DFT results

BiLiO$_2$ (P-6m2) was studied in PBE+rVV10L, where its calculated minimum direct band gap equals 1.521 eV.

Ta$_3$SbO$_{10}$ (Pm) was studied in PBE+U, where its m$_e$* equals 0.97 m0.

Within SevenNet-l3i5 (machine-learned potential), Ti3Co2NiSi3 (Amm2) (+0.75% biaxial strain in the (001) plane) is found to have an E$_{strained}$ − E$_{unstrained}$ of 1.181 meV/atom and an average in-plane stress (tensile positive) of 1.920 GPa.

Within PW91, 2H-SiGe (+2% axial strain in the [1-100] direction) (remark: doubtful: the gap is so narrow that the bands may be crossed or inverted) is found to have a calculated minimum direct band gap of 0.119 eV.

AlScIn$_2$N$_4$ (Pm) was studied in GGA-PBEsol, where its m$_e$* equals 0.16 m0.

NbTaAl$_2$S$_8$ (C2) was studied in GGA-PBEsol (remark: doubtful), where its reciprocal of the direction-averaged inverse hole effective mass equals 1.039 m0.

Within PBE0@PBE, zirconium silicate (I4$_1$/amd) is found to have a calculated bandgap energy of 7.6 eV. Experimentally, ZrSiO4 (I41/amd) has a band gap of 6.5 eV (body-centred tetragonal, approximate experimental value).

platinum diarsenide (P-3m1) was studied in GGA-PBE, where its average DOS within approximately ±0.2 eV of the Fermi level equals 0.411 states/eV per atom and its mean magnitude of the group velocity on the Fermi surface equals 10.48 10⁵ m/s.

Within GGA-PBEsol, TaK$_2$SbO$_6$ (Fm-3m) (at p = 9 GPa) is found to have a mean atomic volume of 12 Å3/atom.

cubic spinel germanium nitride (-1.5% axial strain in the [001] direction) was studied in PET-OMAD-S (machine-learned potential), where its mean atomic volume equals 10 Å3/atom.

Within GGA-PBEsol, AlInCu (Amm2) (+1% axial strain in the [100] direction) is found to have a calculated bandgap energy of 0.0 eV.

Within MS2, GaBNSb (Pmn2$_1$) is found to have a formation energy per atom of 0.1 eV per atom.

W$_2$TeO$_9$ (Cmmm) (+3% [100]/[001] shear strain) was studied in WC (remark: doubtful), where its m$_e$* equals 0.21 m0.

Within GGA-PBEsol, W2C (Pbcn) (+1.6% uniaxial strain along [001]) is found to have an a of 4.682 Å, a length of lattice vector b of 6.028 Å, a lattice constant c of 5.265 Å, a density of 16.97 g/cc, an average distance from each atom to its closest neighbor of 2.100 Å and a shortest W–neighbor distance in the first coordination shell of 2.100 Å. As measured, W2C (Pbcn) has a = 4.719, b = 6.017, c = 5.181 Å (single crystal, single-crystal X-ray diffraction, on the paper's own axes). As measured, unstrained W2C (hexagonal (L'3), P63/mmc) has a density of 17.34 g/cm³ (X-ray density).

TaScMg$_2$O$_6$ (Pmm2) was studied in MACE-MPA-0 (machine-learned potential), where its formation energy per atom equals -2.8 eV per atom.

Mo7CrN8 (Pmm2) was studied in LDA (remark: doubtful: it includes the strain energy of another functional's geometry), where its formation energy per atom equals -0.9 eV per atom.

Within GGA-PBEsol, AgCoLaSi$_2$ (I-4m2) is found to have a density of 6.918 g/cc, an average distance from each atom to its closest neighbor of 2.590 Å, an a of 4.152 Å, a lattice constant c of 10.08 Å and an average nearest-neighbor distance at the 4-coordinate Ag site of 2.450 Å.

Within PET-OMAD-S (machine-learned potential), Zn$_3$S$_2$Se (Cm) (Imm2 site ordering) is found to have a mean atomic volume of 20 Å3/atom.

Within HSE06@PBE, silicon carbide (P3m1) (+3% axial strain in the [0001] direction) is found to have a calculated bandgap energy of 2.6 eV. In the lab, unstrained SiC (α (hexagonal), P63mc) shows a band gap of 3.1 eV.

Within MACE-MPA-0 (machine-learned potential), Hf3NbO8 (Pm-3m) is found to have a mean atomic volume of 11 Å3/atom.

Al$_3$GaN$_4$ (P3m1) was studied in GGA-PBE, where its calculated minimum direct band gap equals 3.181 eV. As measured, Al3GaN4 (alloy, P63mc) has a band gap of 5.2 eV (film, doped, 295 K, photoluminescence).

Ni$_5$CoFe$_2$ (Pmmm) (biaxially strained by -0.8% in the (100) plane) was studied in GGA-PBEsol, where its average DOS within approximately ±0.2 eV of the Fermi level equals 0.651 states/eV per atom, its spin polarization near the Fermi level equals -54.31 %, its largest local spin magnetic moment μ$_{spin}$ equals 2.753 μB, its E$_{strained}$ − E$_{unstrained}$ equals 1.276 meV/atom and its average in-plane stress (tensile positive) equals -2.488 GPa.

Within MACE-MPA-0 (machine-learned potential), Sn$_2$CuAu (P-3m1) (biaxially strained by +3% in the (0001) plane) is found to have a mean atomic volume of 22 Å3/atom.

NbLiP$_3$O$_{10}$H (C2) was studied in GGA-PBEsol, where its average nearest-neighbor distance at the 6-coordinate Nb site equals 2.089 Å.

AlB$_3$N$_4$ (C2/m) was studied in rVV10, where its a equals 9.136 Å, its length of lattice vector b equals 5.270 Å, its lattice constant c equals 6.718 Å, its density equals 2.571 g/cc, its average distance from each atom to its closest neighbor equals 1.504 Å and its conventional unit cell angle β equals 112.8 deg.

Within PET-OMat-S (machine-learned potential), Nb$_3$TiO$_8$ (P2/m) is found to have a G$_{VRH}$ of 102.2 GPa, a Young's modulus E in the Hill approximation of 265.6 GPa, an isotropic Poisson ratio (VRH) of 0.300, a longitudinal wave velocity of the polycrystalline aggregate of 8.223 km s⁻¹, a transverse sound velocity v$_t$ of the polycrystalline aggregate of 4.393 km s⁻¹ and a Θ$_D$ (elastic) of 640.2 K.

calcium titanate (Pm-3m) was studied in LDA, where its mean atomic volume equals 11 Å3/atom. As measured, CaTiO3 (Pnma) has a volume of 11.18 Å³/atom (diffraction).

Li5F3Cl2 (R-3m) was studied in LAK, where its calculated minimum direct band gap equals 5.479 eV.

RbH$_2$PO$_3$Te (Cm) was studied in MACE-MPA-0 (machine-learned potential), where its mean atomic volume equals 19 Å3/atom.

In$_4$Sb$_3$P (P-43m) was studied in GGA-PBE, where its density equals 5.260 g/cc, its average distance from each atom to its closest neighbor equals 2.727 Å, its a equals 6.464 Å and its average nearest-neighbor distance at the 4-coordinate P site equals 2.652 Å.

TaS2 (P63mc) was studied in GGA-PBE (remark: doubtful), where its average DOS within approximately ±0.4 eV of the Fermi level equals 0.616 states/eV per atom.

V$_2$TiHfO$_8$ (Cmm2) was studied in revPBE, where its average DOS within approximately ±0.4 eV of the Fermi level equals 0.352 states/eV per atom, its spin polarization near the Fermi level equals 96.60 % and its largest local spin magnetic moment μ$_{spin}$ equals 1.183 μB.